PBE0@PBE run on (11-20) ordered Ga0.5Al1.5O3 surface [R-3, No. 148], t_film = 4.8 Å finished: conduction band minimum below the vacuum level = 3.19 eV
PBEsol run on SnCdSeTe [R3m], (11-20) surface, 6.4 Å film finished: calculated minimum direct band gap = 1.477 eV
SevenNet-0 (machine-learned potential) run on (101) ThCr2Si2-type SrCo2P2 surface, t_film = 3.5 Å finished: surface energy σ = 0.92 J/m2
PBE run on TiGe2O6 [C2, No. 5] finished: orientationally averaged electronic relative permittivity ε_r,∞ = 3.201, direction-averaged n(0) = 1.789
r2SCAN+rVV10 run on alpha-quartz silica [P3121, No. 152] (remark: doubtful: it includes the strain energy of another functional's geometry) finished: formation energy = -3.08 eV atom⁻¹; vs measured: formation enthalpy -911 kJ/mol (α-quartz, 298 K)
r2SCAN run on Ti4NbN5 [C2/m, No. 12], neutral boron interstitial (B(i)), 30 atoms/cell finished: maximum change in position of a host atom = 0.506 Å
PET-OMAD-S+D3(BJ) (machine-learned potential) run on SnPtS4 [P-3m1], Bi substituting for Sn, under +2% of biaxial strain in the (0001) plane, 1 in 4 finished: substitution energy = 1.01 eV
LDA run on ordered Ta0.75Nb0.25S2 [Cm, No. 8], neutral missing sulfur atom (VS) (site 2 of 4), 24 atoms/cell (remark: doubtful) finished: density of electronic states g(E) within roughly 0.4 eV on either side of the Fermi level = 0.505 states/eV per atom
PBEsol run on fcc palladium finished: atomic volume = 14.6 Å3/atom; vs measured: volume 14.71 Å³/atom (diffraction)
PBEsol run on Au3PS3 [R3c, No. 161] finished: elastic stiffness coefficient c33 = 44.12 GPa, elastic stiffness coefficient c44 = 8.51 GPa, maximum phonon frequency at Γ (simulation cell) = 415.5 cm^-1, Poisson's ratio ν_H in the Hill approximation = 0.396, polycrystalline longitudinal elastic wave velocity v_l = 2.353 km/s, v_t (polycrystal) = 0.978 km/s
PBE run on Ni3Zn2Al [P4/mmm, No. 123], neutral missing nickel atom (VNi) (14-fold site), 24 atoms per supercell, pure elements as reference finished: formation energy = 1.09 eV
r2SCAN run on magnesium germanium nitride (MgGeN2) [R-3m, No. 166], silver substitutional on magnesium (AgMg), 1 in every 7 substituted finished: net spin magnetization integrated over the cell = 0.999 Bohr magnetons, largest local spin magnetic moment μ_spin = 0.264 Bohr magnetons
revPBE run on NbW3S8 [P-6m2, No. 187], neutral missing sulfur atom (VS) (site 3 of 4), 36 atoms/cell (remark: doubtful: the average over energy may be far from the value at the Fermi level itself, and can even change the other way) finished: density of electronic states g(E) within roughly 0.4 eV on either side of the Fermi level = 0.203 states/eV per atom
SevenNet-l3i5 (machine-learned potential) run on 2H-molybdenum ditelluride (remark: doubtful: it includes the strain energy of another functional's geometry) finished: formation energy = -0.30 eV atom⁻¹; vs measured: MoTe2 (P21/m): formation enthalpy -84 kJ/mol, or -0.2902 eV/atom (powder, 298.15 K, quoted from O'Hare and Hope)
PBE run on ordered In0.375Ga0.5Al0.125P [Pm, No. 6], neutral missing indium atom (VIn) (site 1 of 3), 32 atoms per supercell, pure elements as reference finished: formation energy = 3.80 eV
r2SCAN+rVV10 run on Hf2ZrSTe4Se [Cm, No. 8] (remark: doubtful: it includes the strain energy of another functional's geometry) finished: ΔH_mix relative to Hf2ZrSSe5 (Cm) and Hf2ZrSTe5 (Cm) = 3.524 meV atom⁻¹
PBE run on tantalum phosphide (TaP) [P-6m2, No. 187] finished: atomic volume = 16.0 Å3/atom
PBE run on ordered Hf0.5Zr0.5C [R-3m, No. 166] finished: density of electronic states g(E) within roughly 0.4 eV on either side of the Fermi level = 0.151 states/eV per atom
LDA run on Bi3Te2Se [P3m1], P substituting for Se (site 1 of 2), 1 in 6 (remark: doubtful: it includes the strain energy of another functional's geometry) finished: substitution energy = 1.26 eV
PBE run on CdHgZnS3 [Cm] finished: bulk modulus B = 57 GPa
vdW-DF-C09 run on R8 germanium, substitutional boron impurity (BGe) (site 2 of 2), 1 in every 32 substituted finished: density of electronic states g(E) within roughly 0.4 eV on either side of the Fermi level = 0.128 states/eV per atom
r2SCAN run on lithium sodium carbonate (NaLiCO3) [C2/m, No. 12] (remark: doubtful) finished: direction-averaged hole mass m_h (harmonic mean) = 2.448 m_e
PBE run on titanium dioxide (TiO2) [Pnma, No. 62], (010) surface plane, t_film = 7.5 Å finished: average nearest-neighbor distance ⟨d_NN⟩ = 1.823 Å, height difference between the highest and lowest nuclei in the film = 6.068 Å, shortest nearest-neighbor distance = 1.817 Å
LDA run on Zr3Ga2 [P4/mbm, No. 127] (remark: doubtful: it includes the strain energy of another functional's geometry) finished: formation energy = -0.61 eV atom⁻¹
PBE run on SrCdGeTe4, (100) surface slab, thickness ≈ 13 Å, indices referred to the ordered cell, S substituted for the outermost Te finished: calculated bandgap energy = 0.80 eV
PBEsol run on cupric oxide (CuO) [P42/mmc, No. 131], (101) surface plane, t_film = 7.6 Å finished: electron work function = 5.40 eV; vs measured: CuO (C2/c): work function 5.34 eV (photoelectric threshold of semiconductor, surface possibly not fully clean)
SCAN run on (10-10) PbCdS2 surface [R-3m, No. 166], t_film = 4.6 Å finished: conduction band minimum below the vacuum level = 3.83 eV
PBE run on AlInSb2 [P-4m2] finished: elastic-constant Debye temperature T_D = 228.8 K
PBE run on chalcopyrite cadmium silicon arsenide [I-42d, No. 122] finished: calculated widest band gap in the vicinity of the Fermi level = 0.373 eV, calculated gap between the highest occupied and lowest unoccupied levels = 0.373 eV; vs measured: band gap 1.55 eV (chalcopyrite, 298 K, direct)
PBE run on SnPt2Te6 [P-3m1, No. 164] finished: length of lattice vector a = 4.135 Å, c lattice constant = 16.79 Å
PW91 run on (11-20) K4ZnPAs surface [R3m, No. 160], t_film = 5.6 Å finished: conduction band minimum below the vacuum level = 0.62 eV
r2SCAN run on ordered Si0.5Ge0.5 [P21/m, No. 11], neutral missing germanium atom (VGe) (next to 3 Ge and 1 Si), Ge-rich limit, 64-atom supercell under +2% (001) biaxial strain ({110} of the parent cubic lattice) (remark: doubtful: it includes the strain energy of another functional's geometry) finished: formation energy = 3.61 eV